{"formula": "InAlP2", "sg": "P-4m2", "case": "neutral In-on-Al antisite, 32-atom cell", "xc": "HSE06", "remark": "doubtful", "calculated max. energy gap near EF [eV]": 2.164, "measured": "In0.5Al0.5P (zincblende random alloy, F-43m): smallest direct gap 2.6 eV (film, low-temperature optical absorption)"}